| compound | space group | case | functional | result | experiment |
|---|---|---|---|---|---|
| TaW₂Co₂NiB₃ | P2₁/c, #14 | (010) surface plane, without spin polarization | r²SCAN | work function 4.6 eV | - |
| InSn₄Bi | C2/m, #12 | (111) surface plane | RPBE | adsorption energy of CO by RPBE 0.02 eV | - |
| CuAl₅O₉ | P3̄, #147 | neutral O monovacancy, O-rich growth conditions | r²SCAN | defect formation energy 2.3 eV | - |
| Nb₄Al | Fmmm, #69 | (011) surface plane | r²SCAN | work function 3.9 eV | - |
| PdTe₂ | P3̄m1, #164 | - | r²SCAN+rVV10 | density 8.18 g/cm³; energy above competing phases -52 meV/atom; cohesive energy 3.50 eV/atom; states at Fermi level 0.47 per eV per atom | density 8.3 g/cm³ (Cd(OH)2 (C6) type, single crystal, X-ray density) |
| Ac₃Sb₂N | Pnma, #62 | - | r²SCAN | energy of formation -1.5 eV/atom | - |
| L12 Mn3Sb | Pm-3m | - | r²SCAN | energy of formation -0.1 eV/atom | - |
| Ta₄MoC₅ | I4/m, #87 | - | r²SCAN | net moment 0.0 μB/atom | - |
| ordered Mg₀.₅Zn₀.₅Sn₀.₅Ge₀.₅N₂ | Pc, #7 | (010) surface plane | r²SCAN | ionization energy 5.1 eV | - |
| GeSi9 | I-4 | - | HSE | volume 20 Å³/atom | - |
| CoGeO₄ | I4₁md, #109 | - | r²SCAN | net moment 0.2 μB/atom | - |
| Ca₂Fe₁₀O₁₇ | P321, #150 | - | r²SCAN+U | volume 11 Å³/atom | - |
| hexagonal ReB₂ | - | - | r²SCAN | shear modulus 292 GPa; Young's modulus 686 GPa | shear modulus 276 GPa (polycrystal, 300 K, resonant ultrasound spectroscopy), Young's modulus 712 GPa |
| Ca₂As₂O₇ | C2, #5 | - | HSE | theoretical band gap 5.7 eV | - |
| Mg5Pd6Si | Cmmm | (010) surface | r²SCAN | work function 4.1 eV | - |
| ordered aeschynite-type YFeWO₆ | - | u: Fe 0 W 0 | r²SCAN+U with 0 eV on Fe and 0 eV on W | overpotential of oxygen evolution 0.74 V; free energy of the step from OH to O 1.97 eV; free energy of adsorbed OH 0.34 eV | - |
| ZnInS₂Cl | I4̄, #82 | - | HSE | energy of formation -0.9 eV/atom | - |
| In₂Si₂O₇ | P2₁/c, #14 | - | HSE | volume 12 Å³/atom | In2Si2O7 (C2/m): volume 11.89 Å³/atom (300 K, diffraction) |
| Ta₂O₅ | C2/m, #12 | - | HSE | net moment 0.0 μB/atom | - |
| Ba5Ga2 | Ibam | - | r²SCAN+rVV10 | shear modulus 10 GPa; Young's modulus 26 GPa | - |
| Sr₃MgTa₂O₉ | P2₁/c, #14 | - | HSE | theoretical band gap 5.2 eV | - |
| Co₃Ni₂Ga | C2/m, #12 | - | r²SCAN | density 9.07 g/cm³; energy above competing phases 86 meV/atom; cohesive energy 4.47 eV/atom; states at Fermi level 0.68 per eV per atom | - |
| NaNb₆O₅(BO₃)₂ | P3̄m1, #164 | - | r²SCAN | energy of formation -2.3 eV/atom | - |
| Zr₂SbO₃ | P4/nmm, #129 | - | r²SCAN | theoretical band gap 0.0 eV | - |
| Lu8InAl7O24 | P-1 | - | PBE0 | volume 10 Å³/atom | - |
| Al₄SnSb₂Te | P4̄2m, #111 | (101) surface plane | r²SCAN | surface energy 0.7 J/m2 | - |
| HfH₂TeO₆ | P1, #1 | - | r²SCAN+D4 | density 5.75 g/cm³; energy above competing phases 32 meV/atom | - |
| InNbMoO₇ | P3̄, #147 | - | r²SCAN+rVV10 | theoretical least direct gap 2.38 eV | - |
| CsSc₁₂Si₂Te₁₂ | P2/m, #10 | - | r²SCAN+rVV10 | energy of formation -1.3 eV/atom | - |
| Re₅CN₂ | P6̄m2, #187 | - | r²SCAN | density 18.15 g/cm³; energy above competing phases 207 meV/atom; cohesive energy 6.74 eV/atom; states at Fermi level 0.51 per eV per atom | - |
| Ba₇Ti₄O₁₅ | I4/mmm, #139 | - | r²SCAN+rVV10, with faces that a learned potential relaxed and DFT didn't | formation energy of a 5 nm particle, from slabs that a learned potential relaxed and DFT didn't -3.240 eV per atom | - |
| MnIn₂O₄ | Imma, #74 | - | r²SCAN+U | largest atomic moment 4.24 μB; magnetisation 0.00 T; size of the spin polarisation at Fermi level 0.00 %; lead of parallel spins over the best other order -14.1 meV per magnetic atom | - |